Computed values

Calculations on LiTaO3 (Cmcm, #63) with DFT (PBEsol) yield a unit-cell parameter a of 6.589 Å, a cell parameter along the b axis of 7.528 Å, a unit-cell edge length c of 5.635 Å, a mass density of 5.606 g/cm3, a mean NN distance of 1.903 Å and a closest interatomic contact involving tantalum of 1.795 Å. Measurements on LiTaO3 (R3c) find a density of 7.4 g/cm³ (single crystal).
Calculations on CrPtTe4 (P2/m, #10) (external pressure of 2 GPa) with rev-vdW-DF2 yield a unit-cell parameter a of 5.472 Å, a cell parameter along the b axis of 3.960 Å, a unit-cell edge length c of 6.805 Å, a mass density of 8.530 g/cm3, a mean NN distance of 2.683 Å and a shortest Cr–neighbor distance in the first coordination shell of 2.675 Å.
Calculations on NdFe4Co2Ge6 (Cmcm, #63) with DFT (PBE) yield a unit-cell parameter a of 8.134 Å, a cell parameter along the b axis of 17.64 Å and a unit-cell edge length c of 5.161 Å.
Calculations on In6PAs5 (Cm) (-4.5% biaxial strain in the (100) plane) with r2SCAN meta-GGA yield a unit-cell parameter a of 19.49 Å, a cell parameter along the b axis of 4.105 Å, a unit-cell edge length c of 8.212 Å, a mass density of 5.659 g/cm3, a mean NN distance of 2.582 Å and a shortest As–neighbor distance in the first coordination shell of 2.596 Å.
With DFT (PBE), we obtain for ordered Sn0.125Si0.375Ge0.5 (Amm2, #38) ((010)-plane biaxial strain: -2%) a unit-cell parameter a of 3.983 Å, a cell parameter along the b axis of 8.232 Å, a unit-cell edge length c of 11.29 Å, a mass density of 4.429 g/cm3, a mean NN distance of 2.432 Å and a shortest Ge–neighbor distance in the first coordination shell of 2.393 Å.
Calculations on Zr2CrB2 (P4/mbm, #127) with DFT (PBE) (remark: not the ground state) yield a unit-cell parameter a of 6.208 Å, a unit-cell edge length c of 3.409 Å, a mass density of 6.473 g/cm3, a mean NN distance of 2.243 Å, a shortest Zr–neighbor distance in the first coordination shell of 2.522 Å and a distance from Zr to its farthest first-shell neighbor of 2.837 Å.
With DFT (PBE), we obtain for TiNbO4 (P-4m2, #115) (external pressure of 7.5 GPa) a unit-cell parameter a of 3.450 Å, a unit-cell edge length c of 5.074 Å, a mass density of 5.629 g/cm3, a mean NN distance of 1.963 Å, a shortest O–neighbor distance in the first coordination shell of 1.962 Å and a distance from O to its farthest first-shell neighbor of 1.964 Å.
Calculations on Cu2MnF4 (P4_122, #91) with PBE+U yield a unit-cell parameter a of 6.916 Å and a unit-cell edge length c of 8.846 Å.
Calculations on beta-SnSe ((010)-plane biaxial strain: -0.8%) with rev-vdW-DF2 yield a unit-cell parameter a of 4.230 Å, a cell parameter along the b axis of 11.78 Å, a unit-cell edge length c of 4.239 Å, a mass density of 6.216 g/cm3, a mean NN distance of 2.748 Å and a shortest Sn–neighbor distance in the first coordination shell of 2.748 Å. Experiment gives unstrained SnSe (orthorhombic, Pnma) a density of 6.18 g/cm³.
Calculations on Ga2Al2B3As7 (I-4m2, #119) (external pressure of 10 GPa) with DFT (PBEsol) yield a unit-cell parameter a of 3.580 Å, a unit-cell edge length c of 37.12 Å, a mass density of 5.238 g/cm3, a mean NN distance of 2.181 Å, a shortest Al–neighbor distance in the first coordination shell of 2.329 Å and a distance from Al to its farthest first-shell neighbor of 2.350 Å.
Calculations on a sheet of HfSn2SSe5 (-0.5% uniaxial strain along the shortest lattice vector) with DFT (PBE) yield a unit-cell parameter a of 3.788 Å, a cell parameter along the b axis of 19.95 Å, a mean NN distance of 2.674 Å, a vertical distance between the top and bottom atoms of 3.230 Å, a shortest Sn–neighbor distance in the first coordination shell of 2.611 Å and a distance from Sn to its farthest first-shell neighbor of 2.786 Å.
Calculations on ordered Si0.5Ge0.3Sn0.2 (R3m, #160) with DFT (PBE) yield a unit-cell parameter a of 4.090 Å, a unit-cell edge length c of 50.22 Å, a mass density of 4.078 g/cm3, a mean NN distance of 2.452 Å, a shortest Sn–neighbor distance in the first coordination shell of 2.552 Å and a distance from Sn to its farthest first-shell neighbor of 2.680 Å.
Calculations on α-quartz SiO2 (P3221) (-1.2% uniaxial strain along [0001]) with DFT (PBEsol) yield a unit-cell parameter a of 4.967 Å, a unit-cell edge length c of 5.387 Å, a mass density of 2.600 g/cm3, a mean NN distance of 1.620 Å, a shortest Si–neighbor distance in the first coordination shell of 1.620 Å and a distance from Si to its farthest first-shell neighbor of 1.624 Å. When unstrained SiO2 (alpha-quartz, P3121) is measured, a = 4.913, c = 5.405 Å (powder XRD). When unstrained SiO2 (β-quartz (low-temperature form, trigonal), P3121) is measured, the density is 2.65 g/cm³ (293 K).
With DFT (PBEsol), we obtain for CsCl-type RuAl ((111)-plane biaxial strain: -1%) a unit-cell parameter a of 2.963 Å, a mass density of 8.179 g/cm3, a mean NN distance of 2.556 Å, a shortest Ru–neighbor distance in the first coordination shell of 2.556 Å, a distance from Ru to its farthest first-shell neighbor of 2.594 Å and a strain perpendicular to the (111) plane of 0.676 %. Experimentally, unstrained RuAl (Pm-3m) has a = 2.992 Å (quoted from Fleischer et al.). Experimentally, unstrained RuAl (CsCl type (B2), Pm-3m) has a density of 7.87 g/cm³ (theoretical density).
Calculations on rock-salt ZrN (Fm-3m) with DFT (PBEsol) yield a unit-cell parameter a of 4.544 Å, a mass density of 7.449 g/cm3, a mean NN distance of 2.272 Å, a shortest N–neighbor distance in the first coordination shell of 2.272 Å and a distance from N to its farthest first-shell neighbor of 2.272 Å. In experiments on ZrN (Fm-3m), a = 4.61 Å (rock salt) and the density is 7.3 g/cm³ (cubic, 293 K).
With DFT (PBEsol), we obtain for ordered Sn0.375Si0.125Ge0.5 (P-43m, #215) a unit-cell parameter a of 5.963 Å, a mass density of 5.283 g/cm3, a mean NN distance of 2.517 Å, a shortest Si–neighbor distance in the first coordination shell of 2.449 Å and a distance from Si to its farthest first-shell neighbor of 2.449 Å.